trigonal ZrSSe (No. 156); PBE+D3(BJ); shear modulus (Hill average) 26.88 GPa; Young's modulus (Hill average) 65.24 GPa; elastic constant C11 123.5 GPa; elastic constant C12 25.27 GPa; elastic constant C13 9.47 GPa
In5PAs2Sb2 (Imm2); PBE; volume 31.5 Å³/atom
tetragonal LaRu$_2$As$_2$ (No. 139), in the LaRu$_2$Si$_2$ lattice; PBEsol; density of states within about 0.2 eV of the Fermi level 0.456 states/eV per atom
trigonal Sr$_3$SnTi$_2$O$_9$ (No. 164); MACE-MPA-0 (machine-learned potential); shear modulus (Hill average) 95.81 GPa; Young's modulus (Hill average) 239.9 GPa; elastic constant C11 288.6 GPa; elastic constant C12 98.62 GPa; elastic constant C13 98.38 GPa; elastic constant C33 282.6 GPa
rock-salt lead selenide (No. 225); RPBE; longitudinal speed of sound in a polycrystal 3.144 km/s; transverse speed of sound in a polycrystal 1.823 km/s; elastic Debye temperature 191.6 K; vs observed: longitudinal speed of sound = 3200 m/s (300 K, ultrasonic pulse-echo), transverse speed of sound = 1760 m/s (NaCl type), Debye temperature = 138 K (200 K, calorimetric)
bcc Fe (Im-3m); r2SCAN; volume 11.7 Å³/atom; vs observed: volume = 11.64 Å³/atom (10 K, diffraction)
cubic lithium zinc phosphide (LiZnP) (No. 216); SCAN; volume 15.4 Å³/atom; vs observed: volume = 16.08 Å³/atom (diffraction)
tetragonal CuCoO$_2$ (No. 123); PBE (remark: not the ground state); calculated band gap 0.00 eV
orthorhombic KEuPd$_5$Ag$_5$ (No. 35); revPBE+U; net magnetic moment 0.58 μB/atom
trigonal ordered Sn$_{0.75}$Si$_{0.25}$ (No. 156); r2SCAN; formation energy 0.14 eV/atom
orthorhombic Zr$_3$Ta$_3$Sn$_4$ (No. 38); PET-OMat-S (machine-learned potential); bulk modulus 127 GPa
trigonal ordered GaP$_{0.5}$As$_{0.5}$ (No. 156); LDA; elastic constant C33 182.6 GPa; elastic constant C44 40.16 GPa; Poisson's ratio (Hill average) 0.246; Vickers hardness (empirical estimate) 7.544 GPa; longitudinal speed of sound in a polycrystal 5.507 km/s; transverse speed of sound in a polycrystal 3.195 km/s
LiScZn2O4 (P4/mmm); PBE; volume 11.2 Å³/atom
tetragonal strontium aluminum niobate (Sr$_2$AlNbO$_6$) (No. 123); PBEsol; shear modulus (Hill average) 114.0 GPa; Young's modulus (Hill average) 281.4 GPa; Poisson's ratio (Hill average) 0.235; longitudinal speed of sound in a polycrystal 7.773 km/s; transverse speed of sound in a polycrystal 4.577 km/s
cubic strontium titanate (No. 221), (001)-plane biaxial strain: -0.5%; SevenNet-l3i5+D3(BJ) (machine-learned potential); energy relative to the unstrained cell 0.673 meV/atom; mean in-plane stress, positive in tension -1.817 GPa
MgCuO2 (Pm); PBE; shortest distance from Cu to another atom 1.941 Å
hexagonal LuBaPI$_2$ (No. 187), at a pressure of 6 GPa; vdW-DF-cx+U; calculated band gap 0.51 eV
monoclinic rubidium molybdate, +1% [100] uniaxial strain; MACE-MPA-0 (machine-learned potential); energy relative to the unstrained cell 0.188 meV/atom; uniaxial stress, positive in tension 0.273 GPa
Ti3S5Se (P3m1); PBE (remark: doubtful: it includes the strain energy of another functional's geometry); formation energy -1.30 eV/atom
TiZrC2 (P4/mmm); PET-MAD-S 1.6 (machine-learned potential) (remark: without LO-TO splitting); highest zone-center phonon frequency 631 cm-1
monoclinic In$_2$GaAl$_2$Sb$_5$ (No. 8), biaxially strained by -4.5% in the (001) plane, cell otherwise fixed; HSE06@PBE; calculated smallest direct gap 1.417 eV
Pt2InSb (Pmn21); PET-OMAD-S (machine-learned potential); volume 19.2 Å³/atom
cubic SbO (No. 221); PBE (remark: doubtful); density of states within about 0.2 eV of the Fermi level 0.244 states/eV per atom
monoclinic K$_4$AgAuP$_2$ (No. 8); PBE (remark: doubtful: it includes the strain energy of another functional's geometry); energy relative to the C2/m order with 100% unlike pairs 0.392 meV/atom
orthorhombic Hf$_2$CoNi$_2$Si$_4$ (No. 44), at a pressure of 2.5 GPa; PET-MAD-S 1.6 (machine-learned potential); volume 15.0 Å³/atom
Pt3PdSi4 (Pm); PET-OMat-S (machine-learned potential); volume 15.3 Å³/atom
orthorhombic CsMnO$_2$ (No. 64); PBE+U; lattice constant a 6.111 Å; lattice constant b 13.09 Å; lattice constant c 8.394 Å
cubic LiRuPb$_2$ (No. 225); SevenNet-l3i5 (machine-learned potential); longitudinal speed of sound in a polycrystal 3.020 km/s; transverse speed of sound in a polycrystal 0.838 km/s; elastic Debye temperature 104.8 K
RbMn3F12 (I4/m); PBE+U; volume 12.5 Å³/atom
WMoO6 (P21), +3% uniaxial strain along [100], other dimensions held; PBEsol (remark: doubtful); hole mass (harmonic mean over directions) 1.722 m_e
tetragonal Cr$_5$B$_2$Si (No. 140); PBEsol; formation energy -0.43 eV/atom
rhombohedral ordered AlP$_{0.5}$As$_{0.5}$ (No. 160), +3% [0001] uniaxial strain, lateral dimensions fixed; r2SCAN+D4; hole mass (harmonic mean over directions) 0.302 m_e; energy relative to the unstrained cell 9.865 meV/atom; uniaxial stress, positive in tension 4.848 GPa